First-principles data

formula, space group, system, method, remark, result, measured
BaMnSb, No. 129, -, LDA, not the ground state, magnetization M 1.22 Bohr magnetons per atom, -
silicon mononitride (SiN), No. 58, under 8 GPa pressure, TM, -, calculated energy gap 1.83 eV, -
Sr2Au10AlGa, No. 115, "-3% uniaxial deformation along [001], cell otherwise fixed", GGA-PBEsol, doubtful, energy difference ΔE with respect to the unstrained lattice 12.16 meV per atom, -
CdZn2Se2Te, P3m1, -, r²SCAN, -, volume per atom 26.6 Å^3/atom, -
Nb2CrAg, No. 123, -, r²SCAN, -, ρ_calc 8.744 g/cc; mean nearest-neighbour distance 2.711 angstrom; unit-cell edge length a 2.995 angstrom; c-axis lattice parameter 7.320 angstrom; avg. NN distance at the Nb site (13 neighbors) 2.885 angstrom, -
La3Si2C2, I4/mmm, -, HISS, -, volume per atom 21.5 Å^3/atom, -
hexagonal FeGe, P6/mmm, -3% uniaxial strain along [0001], GGA-PBEsol, -, magnetization M 0.59 Bohr magnetons per atom, "unstrained FeGe (cubic B20, P213): saturation moment per atom 0.5 μB"
CoNiSi2, No. 26, biaxially strained by -0.5% in the (001) plane, r²SCAN, -, average DOS within approximately ±0.2 eV of the Fermi level 0.311 states/eV per atom; energy difference ΔE with respect to the unstrained lattice 0.562 meV per atom; mean in-plane stress (negative in compression) -1.571 GPa, -
PbCd3SeTe3, No. 160, -, PET-OMAD-S (machine-learned potential), -, volume per atom 35.4 Å^3/atom, -
cubic antiperovskite Ca3GeO, No. 221, +3% biaxial (001) strain at constant perpendicular cell length, HSE, -, strong-absorption onset (α = 10 μm⁻¹) 1.605 eV; spectral reflectance at 589 nm 36.02 %; refractive index at a wavelength of 589 nm 3.577; k (589 nm) 1.190; refractive index at a wavelength of 193 nm 0.843; k (193 nm) 1.266, -
ScInPbCl6, No. 149, -, WC, -, Hill-averaged shear modulus GH 4.75 GPa; VRH-averaged elastic modulus E 13.31 GPa; stiffness matrix element C44 6.97 GPa; polycrystalline transverse sound velocity 1.145 km s⁻¹; Debye characteristic temperature from elastic data 124.9 K, -
Cr3Fe5, No. 65, -, optPBE-vdW, doubtful, volume per atom 11.0 Å^3/atom, -
Sb2Ga2SSe5, No. 164, "+1% uniaxial deformation along [11-20], cell otherwise fixed", r2SCAN+D3(BJ), -, calculated energy gap 0.00 eV, -
AuCuSe, No. 63, -, GGA-PBEsol, without LO-TO splitting, maximum zone-center phonon frequency (no LO-TO splitting) 235 cm^-1, -
Ti3IrCo2, P-3m1, -, OFR2, -, average DOS within approximately ±0.4 eV of the Fermi level 0.678 states/eV per atom; spin polarization near the Fermi level 48.28 %; maximum local spin moment 1.325 μB, -
Ni5PtCu10, No. 65, -, r²SCAN, doubtful, average DOS within approximately ±0.4 eV of the Fermi level 0.981 states/eV per atom, -